Calculated properties

| Compound | Symmetry | System | observed | Theory | Remark | Result |
|---|---|---|---|---|---|---|
| tetragonal HfO$_{8}$Zr$_{3}$ | P$\bar{4}$m2, No. 115 | - | - | HSE06@PBE | - | calculated band gap 6.17 eV |
| trigonal Ni$_{5}$Te$_{8}$ | P$\bar{3}$m1, No. 164 | - | - | PET-OMat-S (machine-learned potential) | - | Hill shear modulus 28.68 GPa; VRH Young's modulus 74.23 GPa; elastic stiffness coefficient c$_{11}$ 116.2 GPa; elastic stiffness coefficient c$_{12}$ 45.55 GPa; elastic stiffness coefficient c$_{13}$ 40.72 GPa; elastic stiffness coefficient c$_{33}$ 71.46 GPa |
| rock salt titanium nitride | Fm$\bar{3}$m, No. 225 | - | - | optB86b-vdW | without LO-TO splitting | maximum zone-center phonon frequency (no LO-TO splitting) 527 1/cm |
| tetragonal O$_{6}$SnSr$_{2}$Ti | I4/m, No. 87 | -0.8% uniaxial strain along [100] | - | rigid-ion Morse (force field) | doubtful: this method may have relaxed the cell to another structure than the given one | V/N 12.7 Å3/atom |
| orthorhombic Nb$_{3}$O$_{8}$Ta | C222, No. 21 | - | - | revTPSS | - | electronic density of states near the Fermi level (within about 0.4 eV) 0.205 states/eV per atom |
| orthorhombic Nb$_{2}$P$_{4}$TaW | Amm2, No. 38 | on the lattice of TaWMo2P4 | - | r2SCAN | - | average nearest-neighbor distance 2.458 angstrom; average distance from the Nb site to its 6 nearest neighbors 2.482 angstrom |
| tetragonal Ag$_{5}$BrCl$_{4}$ | I4/mmm, No. 139 | - | - | PBEsol | - | V/N 20.8 Å3/atom |
| BC2N | P2221 | -2.4% biaxial strain in the (010) plane | - | PBEsol | - | V/N 5.6 Å3/atom |
| tetragonal ClCsI$_{2}$Sr | P4/mmm, No. 123 | - | - | MACE-MPA-0 (machine-learned potential) | - | heat of formation -2.00 eV per atom |
| orthorhombic Ge$_{3}$Si$_{2}$Sn | Imm2, No. 44 | +1.2% biaxial strain in the (001) plane | - | PBEsol | - | min. optical phonon freq. at Γ (imag. as negative) 63.85 1/cm |
| hexagonal Fe$_{6}$Ge$_{3}$LuSi$_{3}$ | P$\bar{6}$m2, No. 187 | +0.8% uniaxial strain along [0001] | - | PBEsol | - | total magnetic moment per atom 0.54 μB per atom |
| monoclinic Ge$_{3}$N$_{8}$Si$_{2}$Sn | Pm, No. 6 | +1.5% biaxial strain in the (001) plane | - | LDA | - | V/N 12.2 Å3/atom |
| hcp silver | P6$_{3}$/mmc, No. 194 | - | Ag (Fm-3m): Poisson's ratio 0.367 (293 K, isotropic aggregate), longitudinal speed of sound 3.6 km/s (isotropic), transverse speed of sound 1610 m/s (298 K); Ag (fcc, Fm-3m): Debye temperature 225 K | r2SCAN | - | elastic stiffness coefficient c$_{33}$ 162.4 GPa; elastic stiffness coefficient c$_{44}$ 23.16 GPa; Hill-averaged Poisson ratio 0.367; longitudinal sound velocity v$_{l}$ (polycrystalline) 3.744 km s⁻¹; polycrystalline shear wave velocity 1.715 km s⁻¹; elastic Debye temperature θ$_{D}$ 222.2 K |
| chalcopyrite zinc germanium arsenide | - | -1.5% biaxial strain in the (110) plane | - | r2SCAN | - | electron effective mass 0.05 m0 |
| hexagonal AlBe$_{3}$ | P$\bar{6}$m2, No. 187 | - | - | PET-OMAD-S (machine-learned potential) | doubtful: it relaxed to a cell whose proportions differ from the given one's by over 8% | heat of formation 0.31 eV per atom |
| Be | P63/mmc | +1.6% biaxial strain in the (0001) plane | unstrained Be (P63/mmc): volume 8.11 Å³/atom (diffraction) | r2SCAN | - | V/N 8.2 Å3/atom |